DFT results

Q: What does optB88-vdW give for LaNiBi [P6₃/mmc, no. 194]?
A: The near-Fermi-level density of states (DOS, window half-width ≈ 0.2 eV) is 0.532 states/eV per atom.

Q: What does PET-MAD-S 1.6 (machine-learned potential) give for Sc₄La [I4/m, no. 87] (remark: without LO-TO splitting)?
A: The top zone-centre optical mode is 171 cm^-1.

Q: What does DFT (PBEsol) give for LiCo2GaO4 [I-42m] (remark: not the ground state)?
A: The bulk modulus K is 116 GPa.

Task: estimate the HSE06 hybrid DFT result for L12 VNi₃ [Pm-3m, no. 221].
Answer: bulk modulus K 203 GPa

Q: What does r2SCAN meta-GGA give for monoclinic HfO₂ [P2₁/c, no. 14] (at 4 GPa)?
A: The modulus of rigidity (Hill average) is 111.0 GPa, the isotropic Young's modulus in the Voigt–Reuss–Hill (VRH) scheme is 280.9 GPa, the ν_VRH is 0.265, the speed of sound (longitudinal, polycrystalline) is 5.763 km s⁻¹ and the transverse sound velocity vt of the polycrystalline aggregate is 3.258 km s⁻¹.
In the lab, HfO2 (P21/c) at ambient pressure shows a shear modulus of 109.2 GPa (powder, sonic resonance at room temperature) and a Young's modulus of 283.6 GPa (powder, sonic resonance at room temperature). In the lab, HfO2 (phase not stated) at ambient pressure shows a Poisson's ratio of 0.25 (bulk value).

Task: estimate the PET-OMAD-S+D3(BJ) (machine-learned potential) result for ZrOsIrAl [F-43m, no. 216].
Answer: modulus of rigidity (Hill average) 114.2 GPa, isotropic Young's modulus in the Voigt–Reuss–Hill (VRH) scheme 294.9 GPa, elastic tensor component C11 368.6 GPa, elastic tensor component C12 168.7 GPa, elastic tensor component C44 124.9 GPa and ν_VRH 0.291

Q: What does r2SCAN meta-GGA give for LaAu₂Zn₃ [P6/mmm, no. 191]?
A: The ρ_calc is 10.52 g/cm³, the mean NN distance is 2.792 angstrom, the lattice parameter a is 5.486 angstrom, the c-axis lattice parameter is 4.415 angstrom and the average nearest-neighbor distance at the 6-coordinate Au site is 2.717 angstrom.

Task: estimate the DFT (PBEsol) result for TiMoRuPt [Ama2, no. 40].
Answer: softest optical mode frequency at q = 0 (negative if unstable) 34.96 cm^-1

Q: What does GW (G₀W₀@r2SCAN) give for Sn₂Ge₂STe₃ [Pm, no. 6]?
A: The theoretical band gap is 0.71 eV.

Q: What does DD-RSH-CAM give for LiScO₂ [I-42d, no. 122]?
A: The theoretical Eg (direct) is 8.530 eV.

Task: estimate the r2SCAN+SOC result for NbWB2 [Amm2] (remark: doubtful: it includes the strain energy of another functional's geometry).
Answer: ΔEf -0.62 eV atom⁻¹

Q: What does MACE-MPA-0 (machine-learned potential) give for Ga3AlSbAs3 [Amm2]?
A: The bulk modulus K is 57 GPa.

Task: estimate the DFT (PBEsol) result for In₃GaAlSb₅ [R3m, no. 160].
Answer: bulk modulus K 46 GPa

Task: estimate the optB88-vdW result for GeS₂ [P3₁21, no. 152] (-1.5% biaxial strain in the (0001) plane).
Answer: total energy per atom referenced to zero strain 2.339 meV atom⁻¹ and mean in-plane stress σ∥ (positive = tensile) -1.105 GPa

Task: estimate the AM05 result for Ba₄AsBr₅ [Immm, no. 71].
Answer: me* 0.46 m₀

Task: estimate the PET-MAD-S 1.6 (machine-learned potential) result for YWN₃ [P2₁/m, no. 11].
Answer: volume 15.6 Å^3/atom

Q: What does r2SCAN meta-GGA give for Hf₈CN [Fm-3m, no. 225]?
A: The volume is 18.5 Å^3/atom.

Q: What does DFT (PBEsol) give for Zn4SSeTe2 [I-42m]?
A: The volume is 24.2 Å^3/atom.

Task: estimate the r2SCAN meta-GGA result for Ti₂Al₃ [Fdd2, no. 43].
Answer: intrinsic resistivity at 300 K 29.5 uOhm cm

Q: What does r2SCAN meta-GGA give for RuCuAl2 [Cmme]?
A: The ρ_calc is 6.883 g/cm³, the mean NN distance is 2.539 angstrom, the lattice parameter a is 5.070 angstrom, the unit-cell edge length b is 8.135 angstrom, the c-axis lattice parameter is 5.114 angstrom and the average nearest-neighbor distance at the 14-coordinate Ru site is 2.754 angstrom.

Task: estimate the r2SCAN meta-GGA result for HfAuCu₄ [F-43m, no. 216].
Answer: ΔEf -0.28 eV atom⁻¹

Q: What does vdW-DF3-opt2 give for MgGa [R-3m]?
A: The volume is 19.3 Å^3/atom.
Experiment gives MgGa (I41/a) a volume of 19.16 Å³/atom (diffraction).

Task: estimate the mBEEF result for Ta₃Mo₅ [Im-3m, no. 229].
Answer: ΔEf -0.17 eV atom⁻¹

Task: estimate the DFT-LDA result for Zn₃S₂Se [R3m, no. 160] (+1.5% biaxial strain in the (0001) plane).
Answer: total energy per atom referenced to zero strain 4.096 meV atom⁻¹ and mean in-plane stress σ∥ (positive = tensile) 2.136 GPa

Task: estimate the r2SCAN meta-GGA result for Ti3Te [Pm-3m].
Answer: volume 17.6 Å^3/atom

Q: What does DFT (PBEsol) give for K₂AgSbO₄ [I-4, no. 82]?
A: The me* is 0.38 m₀.

Q: What does DFT (PBEsol) give for PdAg [P-6m2, no. 187]?
A: The volume is 15.5 Å^3/atom.

Task: estimate the DD-r2SCANH result for Ca₂Sc₃GaTe₈ [Pm, no. 6] (on the lattice of Ca2Al3GaTe8).
Answer: theoretical band gap 1.81 eV

Q: What does r2SCAN meta-GGA give for Cs2RbAlF6 [R-3] (on the lattice of Cs2RbRhF6)?
A: The softest optical mode frequency at q = 0 (negative if unstable) is 53.04 cm^-1, the relative permittivity εr (electronic contribution, averaged over directions) is 2.107, the mean long-wavelength refractive index is 1.451 and the birefringence Δn (ne − no) is 0.000.

Q: What does r2SCAN meta-GGA give for Rb₃InH₆ [Fm-3m, no. 225] (on the lattice of Rb3RhH6)?
A: The softest optical mode frequency at q = 0 (negative if unstable) is -298.3 cm^-1, the relative permittivity εr (electronic contribution, averaged over directions) is 3.352, the mean long-wavelength refractive index is 1.831 and the birefringence Δn (ne − no) is 0.000.

Q: What does DFT (PBEsol) give for Ca₂CdO₃ [P-3m1, no. 164]?
A: The softest optical mode frequency at q = 0 (negative if unstable) is 106.8 cm^-1, the relative permittivity εr (electronic contribution, averaged over directions) is 4.422, the mean long-wavelength refractive index is 2.103 and the birefringence Δn (ne − no) is -0.039.

Q: What does r2SCAN meta-GGA give for BeCN₂ [I-42d, no. 122] (at 12 GPa)?
A: The volume is 8.4 Å^3/atom.